First-principles data

niobium molybdenum selenide NbMo$_{3}$Se$_{8}$ in Pmm2, no. 25 / LDA (remark: doubtful: it includes the strain energy of another functional's geometry) / energy of formation -0.75 eV per atom
MgAg2SiS4 in I-4, +1.5% biaxial strain in the (001) plane / PBE+D3(BJ) / computed smallest direct gap 1.980 eV
As2 Ca1 Si2 Zr1 in Imm2, no. 44 / PET-OMat-S (machine-learned potential) / lowest optical phonon at the zone centre (negative if imaginary) -57.84 cm⁻¹
Ge2Sn in P3m1, -1.5% biaxial strain in the (0001) plane / GFN1-xTB (tight binding) / volume 26.4 Å³ per atom
GeSiO4 in P21, -3.6% biaxial strain in the (100) plane / PBE / volume 14.4 Å³ per atom
silicon(IV) oxide in P6$_{3}$22, no. 182, +1.5% (11$\bar{2}$0) biaxial strain / HSE06@PBE / computed smallest direct gap 7.219 eV [observed: unstrained SiO2 (P42/mnm): optical gap 8.75 eV (single crystal, 290 K, optical absorption threshold)]
tungsten monocarbide in P6$_{3}$mc, no. 186, constrained to the WN lattice / PET-MAD-S 1.6 (machine-learned potential) / bulk modulus 330 GPa [observed: unstrained WC (WC type, P-6m2): bulk modulus 384 GPa]
S5 Se3 Ta2 W2 in P3m1, no. 156 / rev-vdW-DF2 (remark: doubtful: it includes the strain energy of another functional's geometry) / energy of formation -0.92 eV per atom
C4 Ge1 Si3 in P3m1, no. 156 / PET-OMat-S (machine-learned potential) / volume 10.9 Å³ per atom
Fe1 S1 Se1 in Pmn2$_{1}$, no. 31, -1.2% (100) biaxial strain / PBEsol / lattice constant a 3.478 Å / lattice constant b 4.510 Å / lattice constant c 5.463 Å / density 6.468 g/cm³ / mean distance to the nearest neighbour 2.227 Å / shortest distance from S to its first shell of neighbours 2.195 Å
cesium cadmium cobalt fluoride Cs$_{4}$CdCo$_{3}$F$_{12}$ in C2, no. 5 / PBE+U / largest spin moment on one atom 2.790 μB
lithium metaniobate in C2/m, no. 12, under uniaxial strain of -0.8% in the [010] direction / PBEsol (remark: doubtful) / hole mass (harmonic mean over directions) 1.490 m_e